| compound | space group | system | theory | remark | result | lab value |
|---|---|---|---|---|---|---|
| vanadium(IV) sulfide (VS2) | - | nanosheet, 180°-twisted bilayer, S-on-S stacking | r²SCAN | - | workfunction 5.59 eV | - |
| Ti4P2IBr | P-6m2 | 1 + 1 superlattice | DFT-LDA | - | N(E) within ~0.4 eV of EF 0.653 states/eV per atom | - |
| 3R-MoSSe | R3m | - | B3PW91 | - | theoretical band gap 1.62 eV | MoSSe (P3m1): band gap 1.96 eV (film, 1 layer, 13 K, scanning tunnelling spectroscopy) |
| SnNiCuAg | Pm, no. 6 | superlattice, 4/4 stacking | GGA-PBEsol | - | ρ 9.769 g cm⁻³; mean distance to the closest neighbouring atom 2.661 angstrom; lattice parameter a 4.902 angstrom; lattice constant b 4.390 angstrom; c-axis lattice parameter 11.02 angstrom; β (conventional cell) 90.74 degrees | - |
| Sb2SeTe2 | - | sheet | DFT-LDA | doubtful | electron affinity 4.37 eV | - |
| dibismuth triselenide (Bi2Se3) | - | nanosheet, parallel-stacked bilayer, Se on top of Se | HSE | - | theoretical direct band gap 1.277 eV | - |
| NbTaSrLi2O7 | I4mm, no. 107 | superlattice, 1/1 stacking | DFT-LDA | - | E_form -3.06 eV atom⁻¹ | - |
| MgSnGe2N4 | Cm, no. 8 | - | GGA-PBEsol | - | V/N 13.3 Å^3/atom | - |
| MgLi | P-6m2, no. 187 | superlattice, 3/3 stacking | LAK | - | V/N 21.6 Å^3/atom | - |
| dicesium selenide (Cs2Se) | Fm-3m, no. 225 | - | GGA-PBE | - | V/N 51.3 Å^3/atom | - |
| CrTiN2 | P4/mmm, no. 123 | - | TPSS | doubtful: it includes the strain energy of another functional's geometry | E_form -1.17 eV atom⁻¹ | - |
| GaInSSe | - | nanosheet, 2L, θ = 180°, Se atop Ga | CHGNet 0.3.0+D3(BJ) (machine-learned potential) | - | bilayer E_bind per unit area 0.400 J/m² | - |
| GaSe | - | sheet, two layers, turned 180°, Se over Ga | LAK | - | electron affinity 3.54 eV | - |
| TiSnSi2Ge4 | P2221 | 2 + 2 superlattice | PET-MAD-S 1.6 (machine-learned potential) | - | E_form 0.18 eV atom⁻¹ | - |
| Y2Te2Se | - | sheet, two layers, parallel, Te over Te | revPBE+D3(BJ)-ATM | - | bilayer E_bind per unit area 0.352 J/m² | - |
| Hf4CN3 | C2/m, no. 12 | - | r²SCAN | - | average distance from Hf to its 6 nearest neighbors 2.272 angstrom | - |
| anhydrous magnesium chloride (MgCl2) | - | nanosheet, 2L, parallel, top-layer Cl over bottom-layer Mg | PBE+D4 | - | bilayer E_bind per unit area 0.148 J/m² | - |
| Sn2NiCoCu4 | Amm2, no. 38 | superlattice, 1/1 stacking | DFT-LDA | - | N(E) within ~0.4 eV of EF 0.541 states/eV per atom | - |
| Al4SbAsBi2 | P-4m2 | 2 + 2 superlattice | GGA-PBEsol | - | theoretical band gap 0.27 eV | - |
| ordered Ge0.5Si0.5O2 | P2_1, no. 4 | - | r²SCAN | - | average electron effective mass 0.56 mₑ | - |
| AlIn3PNSb2 | Pmm2, no. 25 | superlattice, 2/2 stacking | GGA-PBEsol | - | N(E) within ~0.4 eV of EF 0.221 states/eV per atom | - |
| Sc2BiYO6 | P-6m2, no. 187 | superlattice, 2/2 stacking | GGA-PBE | - | average electron effective mass 0.51 mₑ | - |
| NbZrCaBaO6 | Cm, no. 8 | superlattice, 1/1 stacking | MACE-MPA-0 (machine-learned potential) | - | V/N 14.4 Å^3/atom | - |
| MoTe2 | - | sheet, two layers, parallel, Te over Te | HSE | - | ionization potential 5.20 eV | - |